Simulation summary

CsCl-type LiPd, Ag<sub>Pd</sub>, 1/16 substitution by LDA (VWN) -> density of states within about 0.4 eV of the Fermi level 0.295 states/eV per atom
Si<sub>3</sub>Sn [P-6m2, No. 187], V<sub>Sn</sub><sup>×</sup>, Si-rich limit, 32-atom supercell by r2SCAN -> formation energy 2.28 eV
Mo3Al [Immm] by PET-MAD-S 1.6 (machine-learned potential) -> bulk modulus 198 GPa
Na2PdAs2 [Cmcm], (100) surface, 9.0 Å film by PBE -> work function 3.53 eV
AsGa<sub>3</sub>PSb [P3m1, No. 156] by LDA -> lattice constant a 4.024 Å, lattice constant c 9.884 Å
MoSi2-type AlAu<sub>2</sub> by LDA -> density of states within about 0.2 eV of the Fermi level 0.234 states/eV per atom, mean Fermi velocity 11.64 10⁵ m/s
Cs4Sn3PbI12 [Pm] by PET-OMat-S (machine-learned potential) -> volume 47.6 Å³/atom
GePd<sub>2</sub>Si [Pmn2<sub>1</sub>, No. 31] by SevenNet-l3i5 (machine-learned potential) -> formation energy -0.50 eV/atom
HfO<sub>8</sub>Zr<sub>3</sub> [I-42m, No. 121], Nb<sub>Zr</sub> (site 1 of 2), 1/6 substitution by PBEsol -> net spin moment of the cell 0.999 μB, largest spin moment on one atom 0.731 μB
In2Al2P3Bi [Pm] by r2SCAN -> lattice constant a 5.910 Å, lattice constant b 4.170 Å, lattice constant c 8.314 Å
spinel CdGa<sub>2</sub>O<sub>4</sub>, V<sub>Cd</sub><sup>×</sup>, 28-atom supercell, elemental reference states by PBEsol -> formation energy 5.47 eV
Na<sub>2</sub>NiO<sub>2</sub> [C2/m, No. 12] by PBE0 -> computed widest gap near the Fermi level 4.014 eV, computed gap between filled and empty levels 4.014 eV
rhombohedral BiFe2AlO6 [R3] by PBE -> largest spin moment on one atom 3.720 μB
ZrSnS4 [P2/m] by PET-MAD-S 1.6+D3(BJ) (machine-learned potential) -> bulk modulus 35 GPa
Zr3TiSe8 [Pmm2], sheet, 2 layers by PBE+D3(BJ) (remark: doubtful) -> electron affinity 5.49 eV
NbSi<sub>8</sub>Ti<sub>3</sub> [Amm2, No. 38] by r2SCAN (remark: doubtful: it includes the strain energy of another functional's geometry) -> formation energy -0.51 eV/atom
beta-brass (CuZn) by PBE -> formation energy -0.09 eV/atom; vs observed: formation enthalpy = -0.124 eV/atom
ilmenite-type ZnGeO3 [R-3], neutral Zn vacancy, 40-atom cell by r2SCAN -> net spin moment of the cell 2 μB, largest spin moment on one atom 0.163 μB
Co<sub>2</sub>Pd [Immm, No. 71], Co<sub>Pd</sub><sup>×</sup>, calculated in a cell of 27 atoms by PBEsol -> density of states within about 0.4 eV of the Fermi level 1.089 states/eV per atom, spin polarisation near the Fermi level -69.12 %, net spin moment of the cell 35.88 μB, largest spin moment on one atom 1.779 μB
C<sub>5</sub>HfTa<sub>3</sub>W [Cm, No. 8], V<sub>C</sub><sup>×</sup> (site 4 of 5), calculated in a cell of 30 atoms by PBE -> mean outward shift of the defect site's first shell of neighbours 0.076 Å, largest shift of a host atom 0.097 Å
Ca<sub>3</sub>GeO [Imma, No. 74], Sb<sub>Ge</sub>, 1/6 substitution by vdW-DF-cx (remark: doubtful: it includes the strain energy of another functional's geometry) -> substitution energy -0.47 eV
S<sub>2</sub>W, Mo<sub>W</sub> in a sheet, 1/12 substitution by PBE -> lattice constant a 3.187 Å, height between the outermost atoms 3.143 Å, mean distance from the doped site to its 6 nearest neighbours 2.420 Å, change in area per atom 0.005 %
HfWO5 [Pm] by SevenNet-l3i5 (machine-learned potential) -> volume 14.3 Å³/atom
Cu3Zn2 [Immm] by PET-OMat-S (machine-learned potential) -> shear modulus (Hill average) 37.52 GPa, Young's modulus (Hill average) 101.7 GPa